DFT results

Task: estimate the PET-OMAD-S (machine-learned potential) result for NbTi2CN2 (space group Imm2, no. 44).
Answer: polycrystalline shear modulus in the Voigt-Reuss-Hill approximation 162.0 GPa, Young's modulus (Voigt–Reuss–Hill average) 402.1 GPa, VRH Poisson's ratio 0.241, longitudinal wave speed cL in a polycrystal 8.631 km s⁻¹, transverse wave speed cT in a polycrystalline solid 5.042 km s⁻¹ and θD^el 774.5 K

Q: What does PET-OMAD-S (machine-learned potential) give for AlB2-type YB2 (space group P6/mmm)?
A: The polycrystalline shear modulus in the Voigt-Reuss-Hill approximation is 139.6 GPa, the Young's modulus (Voigt–Reuss–Hill average) is 321.5 GPa, the elastic constant C11 is 329.1 GPa, the elastic constant C12 is 50.48 GPa, the elastic constant C13 is 78.29 GPa and the elastic constant C33 is 312.6 GPa.

Q: What does MACE-MPA-0+D3(BJ) (machine-learned potential) give for Al2GaScO6 (space group R3, no. 146)?
A: The polycrystalline shear modulus in the Voigt-Reuss-Hill approximation is 103.5 GPa, the Young's modulus (Voigt–Reuss–Hill average) is 266.9 GPa, the elastic constant C11 is 380.5 GPa, the elastic constant C12 is 164.9 GPa, the elastic constant C13 is 122.0 GPa and the elastic constant C33 is 329.7 GPa.

Task: estimate the GGA-PBEsol result for ordered Sc0.75In0.25N (space group C2/m, no. 12).
Answer: polycrystalline shear modulus in the Voigt-Reuss-Hill approximation 134.8 GPa, Young's modulus (Voigt–Reuss–Hill average) 331.3 GPa, VRH Poisson's ratio 0.229, longitudinal wave speed cL in a polycrystal 8.350 km s⁻¹ and transverse wave speed cT in a polycrystalline solid 4.953 km s⁻¹

Q: What does MACE-MPA-0 (machine-learned potential) give for niobium nitride (space group I4_1md, no. 109)?
A: The polycrystalline shear modulus in the Voigt-Reuss-Hill approximation is 161.7 GPa, the Young's modulus (Voigt–Reuss–Hill average) is 421.2 GPa, the elastic constant C11 is 646.2 GPa, the elastic constant C12 is 225.6 GPa, the elastic constant C13 is 218.8 GPa and the elastic constant C33 is 578.2 GPa.
Experimentally, NbN (hexagonal epsilon, P63/mmc) has a shear modulus of 201 GPa (ceramic, 300 K, ultrasonic measurements). Experimentally, NbN (hexagonal) has a Young's modulus of 480 GPa.

Q: What does GGA-PBE give for diamond-cubic Si (space group Fd-3m) (at 8 GPa)?
A: The polycrystalline shear modulus in the Voigt-Reuss-Hill approximation is 66.62 GPa, the Young's modulus (Voigt–Reuss–Hill average) is 168.5 GPa, the elastic constant C11 is 185.4 GPa, the elastic constant C12 is 86.47 GPa and the elastic constant C44 is 81.34 GPa.
In experiments on Si (Fd-3m) at ambient pressure, the shear modulus is 67 GPa (polycrystal, 298 K), the Young's modulus is 160 GPa (300 K, nominal value) and the C11 is 166 GPa (single crystal, 300 K). In experiments on Si (cubic, Fd-3m) at ambient pressure, the C44 is 80 GPa. In experiments on Si (diamond cubic, Fd-3m) at ambient pressure, the C12 is 63.9 GPa (single crystal, 300 K, picosecond acoustics phonon imaging).

Task: estimate the PET-OMat-S+D3(BJ) (machine-learned potential) result for ordered Sc0.5In0.5N (space group P3m1, no. 156).
Answer: polycrystalline shear modulus in the Voigt-Reuss-Hill approximation 112.3 GPa, Young's modulus (Voigt–Reuss–Hill average) 280.2 GPa, highest phonon frequency at q = 0 for the cell used in the calculation 627.4 1/cm, energy relative to the ordered P-3m1 structure 9.453 meV atom⁻¹, VRH Poisson's ratio 0.247 and longitudinal wave speed cL in a polycrystal 7.166 km s⁻¹

Task: estimate the SevenNet-l3i5 (machine-learned potential) result for L12 Fe3Pt (space group Pm-3m, no. 221).
Answer: polycrystalline shear modulus in the Voigt-Reuss-Hill approximation 30.27 GPa, Young's modulus (Voigt–Reuss–Hill average) 85.45 GPa, elastic constant C11 175.3 GPa, elastic constant C12 153.4 GPa, elastic constant C44 58.12 GPa and VRH Poisson's ratio 0.411

Q: What does MACE-MPA-0 (machine-learned potential) give for Bi2NiFe (space group Cmmm, no. 65)?
A: The polycrystalline shear modulus in the Voigt-Reuss-Hill approximation is 24.55 GPa, the Young's modulus (Voigt–Reuss–Hill average) is 66.73 GPa, the VRH Poisson's ratio is 0.359, the longitudinal wave speed cL in a polycrystal is 3.210 km s⁻¹, the transverse wave speed cT in a polycrystalline solid is 1.506 km s⁻¹ and the θD^el is 184.6 K.

Q: What does PET-OMat-S (machine-learned potential) give for Zn2Ta (space group Fd-3m, no. 227)?
A: The polycrystalline shear modulus in the Voigt-Reuss-Hill approximation is 87.34 GPa, the Young's modulus (Voigt–Reuss–Hill average) is 220.6 GPa, the elastic constant C11 is 278.3 GPa, the elastic constant C12 is 93.20 GPa and the elastic constant C44 is 84.02 GPa.

Q: What does MACE-MPA-0 (machine-learned potential) give for AlInGa2Sb4 (space group P3m1, no. 156)?
A: The polycrystalline shear modulus in the Voigt-Reuss-Hill approximation is 23.26 GPa, the Young's modulus (Voigt–Reuss–Hill average) is 59.86 GPa, the elastic constant C11 is 79.02 GPa, the elastic constant C12 is 35.17 GPa, the elastic constant C13 is 25.54 GPa and the elastic constant C33 is 91.09 GPa.

Q: What does PET-OMAD-S (machine-learned potential) give for ordered Ga0.2In0.8As (space group Cm, no. 8)?
A: The polycrystalline shear modulus in the Voigt-Reuss-Hill approximation is 25.94 GPa, the Young's modulus (Voigt–Reuss–Hill average) is 67.00 GPa, the VRH Poisson's ratio is 0.291, the HV (empirical estimate) is 3.917 GPa, the longitudinal wave speed cL in a polycrystal is 3.989 km s⁻¹ and the transverse wave speed cT in a polycrystalline solid is 2.164 km s⁻¹.

Task: estimate the MACE-MPA-0 (machine-learned potential) result for TaHf2Sr3O9 (space group P4/mmm, no. 123).
Answer: polycrystalline shear modulus in the Voigt-Reuss-Hill approximation 88.58 GPa, Young's modulus (Voigt–Reuss–Hill average) 225.8 GPa, elastic constant C11 337.9 GPa, elastic constant C12 79.22 GPa, elastic constant C13 82.31 GPa and elastic constant C33 337.4 GPa

Q: What does PET-OMAD-S (machine-learned potential) give for silver arsenide (space group P6_3/mmc, no. 194)?
A: The polycrystalline shear modulus in the Voigt-Reuss-Hill approximation is 12.43 GPa, the Young's modulus (Voigt–Reuss–Hill average) is 35.65 GPa, the elastic constant C11 is 110.3 GPa, the elastic constant C12 is 97.93 GPa, the elastic constant C13 is 59.29 GPa and the elastic constant C33 is 158.7 GPa.

Q: What does GGA-PBEsol give for ordered InP0.5As0.5 (space group P3m1, no. 156)?
A: The polycrystalline shear modulus in the Voigt-Reuss-Hill approximation is 28.22 GPa, the Young's modulus (Voigt–Reuss–Hill average) is 73.08 GPa, the elastic constant C11 is 101.5 GPa, the elastic constant C12 is 44.67 GPa, the elastic constant C13 is 31.82 GPa and the elastic constant C33 is 115.4 GPa.

Task: estimate the SevenNet-l3i5 (machine-learned potential) result for AlGaIn2Se6 (space group R3, no. 146).
Answer: polycrystalline shear modulus in the Voigt-Reuss-Hill approximation 12.19 GPa, Young's modulus (Voigt–Reuss–Hill average) 34.25 GPa, elastic constant C11 88.21 GPa, elastic constant C12 56.97 GPa, elastic constant C13 39.52 GPa and elastic constant C33 92.25 GPa

Task: estimate the PET-OMAD-S (machine-learned potential) result for PbSn2Si5 (space group Cmm2, no. 35).
Answer: polycrystalline shear modulus in the Voigt-Reuss-Hill approximation 26.93 GPa, Young's modulus (Voigt–Reuss–Hill average) 70.41 GPa, VRH Poisson's ratio 0.307, longitudinal wave speed cL in a polycrystal 4.500 km s⁻¹, transverse wave speed cT in a polycrystalline solid 2.373 km s⁻¹ and θD^el 268.7 K

Q: What does SevenNet-0 (machine-learned potential) give for RhPtCoRu (space group P4mm, no. 99)?
A: The polycrystalline shear modulus in the Voigt-Reuss-Hill approximation is 35.66 GPa, the Young's modulus (Voigt–Reuss–Hill average) is 99.10 GPa, the elastic constant C11 is 290.6 GPa, the elastic constant C12 is 51.76 GPa, the elastic constant C13 is 111.6 GPa and the elastic constant C33 is 214.1 GPa.

Q: What does GGA-PBE give for Ga2AlP3 (space group I-4m2)?
A: The polycrystalline shear modulus in the Voigt-Reuss-Hill approximation is 49.70 GPa, the Young's modulus (Voigt–Reuss–Hill average) is 123.1 GPa, the elastic constant C11 is 153.8 GPa, the elastic constant C12 is 26.76 GPa and the elastic constant C13 is 55.15 GPa.

Task: estimate the MACE-MPA-0 (machine-learned potential) result for ZnBe3O4 (space group Amm2, no. 38).
Answer: polycrystalline shear modulus in the Voigt-Reuss-Hill approximation 72.37 GPa and Young's modulus (Voigt–Reuss–Hill average) 188.3 GPa

Task: estimate the GGA-PBEsol result for In3PAs2 (space group I-4m2) (remark: doubtful).
Answer: polycrystalline shear modulus in the Voigt-Reuss-Hill approximation 25.32 GPa, Young's modulus (Voigt–Reuss–Hill average) 66.47 GPa, elastic constant C11 98.04 GPa, elastic constant C12 31.70 GPa, elastic constant C13 47.70 GPa and elastic constant C33 81.35 GPa

Q: What does GGA-PBEsol give for GaB2N3 (space group Imm2, no. 44)?
A: The polycrystalline shear modulus in the Voigt-Reuss-Hill approximation is 228.7 GPa, the Young's modulus (Voigt–Reuss–Hill average) is 547.0 GPa, the VRH Poisson's ratio is 0.196, the HV (empirical estimate) is 34.53 GPa and the longitudinal wave speed cL in a polycrystal is 11.02 km s⁻¹.

Q: What does rVV10 give for nickel bromide (space group P-3m1, no. 164) (at 3 GPa)?
A: The polycrystalline shear modulus in the Voigt-Reuss-Hill approximation is 22.25 GPa, the Young's modulus (Voigt–Reuss–Hill average) is 58.22 GPa, the maximum atom-resolved spin moment is 1.395 μ_B and the VRH Poisson's ratio is 0.308.
As measured, NiBr2 (R-3m) at ambient pressure has an ordered moment of 2 μB (for Ni).

Task: estimate the SevenNet-l3i5 (machine-learned potential) result for ordered In0.4Ga0.6P (space group C2, no. 5).
Answer: polycrystalline shear modulus in the Voigt-Reuss-Hill approximation 37.60 GPa, Young's modulus (Voigt–Reuss–Hill average) 94.08 GPa, VRH Poisson's ratio 0.251, HV (empirical estimate) 5.677 GPa, longitudinal wave speed cL in a polycrystal 5.132 km s⁻¹ and transverse wave speed cT in a polycrystalline solid 2.958 km s⁻¹